formula & space group & system & functional & volume [Å³/atom] & experiment \\
\hline
TaNb3N4 & Pmm2 & +3% uniaxial strain parallel to [010] & CHGNet 0.3.0+D3(BJ) (machine-learned potential) & 10.9 & - \\
rocksalt zinc oxide & Fm-3m & +1% (001) biaxial strain & PBE & 10.2 & unstrained ZnO (P63mc): volume = 11.90 Å³/atom (293 K, diffraction) \\
LiCuO & Cmme & - & PBEsol & 12.1 & LiCuO (I4/mmm): volume = 11.50 Å³/atom (diffraction) \\
TiTa & Cmmm & +1% (010) biaxial strain & PBEsol & 17.2 & - \\